Computed values

PW91 run on PbCdTe2 (space group P3m1) finished: calculated energy band gap = 0.7 eV
DFT (PBEsol) run on ordered Si0.5Ge0.5 (space group P21/m, No. 11), +1.2% biaxial strain in the (001) plane finished: calculated energy band gap = 0.4 eV [experiment: Si0.5Ge0.5 (alloy, amorphous): optical gap = 1.45 eV (film, hydrogenated a-Si,Ge:H, about 50 at.% Ge, glow discharge, Tauc plot)]
rev-vdW-DF2 run on NbWMo2S8 (space group Imm2, No. 44) finished: calculated energy band gap = 0.0 eV
DFT (PBE) run on Ga3Al3As2Sb4 (space group Cm, No. 8), -0.8% biaxial strain in the (100) plane finished: calculated energy band gap = 0.4 eV
DFT (PBEsol) run on Y3GaN4 (space group P-43m, No. 215), on the lattice of Y3ScN4 finished: calculated energy band gap = 0.4 eV
DFT (PBEsol) run on SnSSe (space group P-3m1) finished: calculated energy band gap = 0.0 eV [experiment: SnSSe (alloy, P-3m1): band gap = 1.59 eV (nanostructure, diffuse reflectance)]
revTPSS run on HfGeSi2O8 (space group P3m1) finished: calculated energy band gap = 4.4 eV
GFN1-xTB (tight binding) run on 10H-silicon carbide (space group P3m1, No. 156), +2% uniaxial strain along [1-100], other dimensions held finished: calculated energy band gap = 2.3 eV [experiment: unstrained SiC (hexagonal, P63mc): band gap = 3.26 eV]